DFT results

According to DFT-PBE, a slab model of the (111) surface of Cs$_{2}$GeCl$_{6}$ (thickness ≈ 11 Å, Ag substituted for the outermost Cs) has a computed direct gap E$_{g}$,dir of 1.595 eV.
According to DFT-PBE, Pb3Se2Te (C2/m) has a computed direct gap E$_{g}$,dir of 0.544 eV.
According to HSEsol, CuYOS (R3m) has a computed direct gap E$_{g}$,dir of 2.156 eV.
At the HSE06@PBE level, a nanosheet of HfSSe (C2/m) (layer count 1) shows a computed direct gap E$_{g}$,dir of 1.640 eV.
According to DFT (LDA), the HfOS(001) surface (P2$_{1}$3) (11.3-Å-thick slab) has a computed direct gap E$_{g}$,dir of 1.997 eV.
According to LDA (VWN), a nanosheet of ordered Sn$_{0.5}$Ge$_{0.5}$Se$_{0.5}$Te$_{0.5}$ (P2$_{1}$/m) (2 ML) has a computed direct gap E$_{g}$,dir of 0.931 eV.
According to HSE06@PBE, the Rb$_{2}$PdC$_{2}$(11$\bar{2}$0) surface (P$\bar{3}$m1) (5.3-Å-thick slab) has a computed direct gap E$_{g}$,dir of 1.755 eV. In the lab, bulk Rb2PdC2 (P-3m1) shows a smallest direct gap of 2.77 eV (powder, diffuse reflectance).
According to HSE06@PBE, the (010) surface of Cd2ZnS2Se (Imm2) (4.1 Å film) has a computed direct gap E$_{g}$,dir of 2.737 eV.
At the HSE06@PBE level, ordered CdSe$_{0.5}$Te$_{0.5}$ (R3m) shows a computed direct gap E$_{g}$,dir of 0.788 eV.
According to PBE+D3(BJ), a nanosheet of α-HfNBr (layer count 1) has a computed direct gap E$_{g}$,dir of 2.135 eV.
According to HSE06@PBE, the (100) surface of Sn2SSe (Pmn21) (6.2 Å film) has a computed direct gap E$_{g}$,dir of 1.245 eV.
At the HSEsol level, the (110) face of clausthalite (PbSe) (8.6-Å-thick slab) shows a computed direct gap E$_{g}$,dir of 1.625 eV. When bulk PbSe (rocksalt, Fm-3m) is measured, the smallest direct gap is 0.29 eV (300 K).
According to PBE+D2, a sheet of 4H-SnS2 (P63mc) (1 layer) has a computed direct gap E$_{g}$,dir of 1.837 eV. Measurements on bulk SnS2 (P-3m1) find a smallest direct gap of 2.88 eV (optical measurement).
According to PBEsol0, the AuYS$_{2}$(11$\bar{2}$0) surface (P3m1) (11.0-Å-thick slab) (remark: doubtful: the cells may differ in a second way, such as a distortion that only some of them made, so their differences needn't come from the stated change) has a computed direct gap E$_{g}$,dir of 2.345 eV.
At the DFT-PBE level, the (11-20) surface of CdInAlO4 (R3m) (8.4 Å film) shows a computed direct gap E$_{g}$,dir of 1.196 eV.
At the HSE06@PBE level, the (010) surface of InGa3AlAs5 (Cm) (4.1 Å film) shows a computed direct gap E$_{g}$,dir of 2.283 eV.
At the HSE06@PBE level, alpha-quartz SiO$_{2}$ shows a computed direct gap E$_{g}$,dir of 7.986 eV. Measurements on SiO2 (P42/mnm) find an optical gap of 8.75 eV (single crystal, 290 K, optical absorption threshold).
According to HSE06@PBE, a nanosheet of LaBiO$_{2}$I$_{2}$ (P4mm) (3 ML) has a computed direct gap E$_{g}$,dir of 2.047 eV.
According to PBE0@PBE, the pyrite-type ZnSe$_{2}$(110) surface (Pa$\bar{3}$) (4.4-Å-thick slab) has a computed direct gap E$_{g}$,dir of 2.935 eV.
At the DFT-PBE level, the SnSi$_{2}$(010) surface (Imm2) (H-capped slab of thickness 6.2 Å) shows a computed direct gap E$_{g}$,dir of 1.096 eV.
At the DFT-PBEsol level, the wurtzite CdTe(10$\bar{1}$0) surface (P6$_{3}$mc) (7.9-Å-thick slab) shows a computed direct gap E$_{g}$,dir of 1.375 eV. As measured, CdTe (P63mc) has a band gap of 1.47 eV (film, UV-Vis absorption).
At the hybrid DFT (HSE06) level, the (10-10) surface of Hg2SSe (P63mc) (11.3 Å film) shows a computed direct gap E$_{g}$,dir of 0.921 eV.
According to HSE06@PBE, a nanosheet of α-PbO (2 ML) has a computed direct gap E$_{g}$,dir of 3.197 eV. As measured, bulk PbO (P4/nmm) has a smallest direct gap of 2.84 eV (300 K, optical absorption).
According to PW91, the CuInO$_{2}$(11$\bar{2}$0) surface (R3m) (3.4-Å-thick slab) has a computed direct gap E$_{g}$,dir of 1.049 eV.
At the HSE06@PBE level, the wurtzite MgTe(10$\bar{1}$0) surface (P6$_{3}$mc) (4.0-Å-thick slab) shows a computed direct gap E$_{g}$,dir of 3.631 eV. In the lab, bulk MgTe (β, wurtzite, P63mc) shows a band gap of 3.49 eV (direct).
According to HSE06@PBE, the TlGaTe$_{2}$(101) surface (I4/mcm) (7.9-Å-thick slab) has a computed direct gap E$_{g}$,dir of 1.675 eV.
According to PBE0@PBE, the (100) surface of Sr2MgB2O6 (C2/m) (7.9 Å film) has a computed direct gap E$_{g}$,dir of 5.533 eV. Experiment gives bulk Sr2MgB2O6 (C2/m) an optical gap of 7.21 eV (single crystal, UV cut-off edge in transmission).
According to DFT-PBE, the ferroelectric orthorhombic HfO$_{2}$(100) surface (5.2-Å-thick slab) has a computed direct gap E$_{g}$,dir of 4.176 eV. Measurements on bulk HfO2 (phase not stated) find a smallest direct gap of 5.9 eV.
According to HSE06@PBE, a sheet of BiSb3SeTe5 (Cm) (1 layer) has a computed direct gap E$_{g}$,dir of 1.328 eV.
At the HSE06@PBE level, the (010) surface of In2GaP3 (Imm2) (6.1 Å film) shows a computed direct gap E$_{g}$,dir of 1.658 eV.
At the HSE06@PBE level, the (001) surface of reidite (ZrSiO4) (I41/a) (10.6 Å film) shows a computed direct gap E$_{g}$,dir of 6.214 eV.
According to HSE06@PBE, ordered Ba$_{0.5}$Sr$_{0.5}$F$_{2}$ (P4/nmm) has a computed direct gap E$_{g}$,dir of 8.868 eV.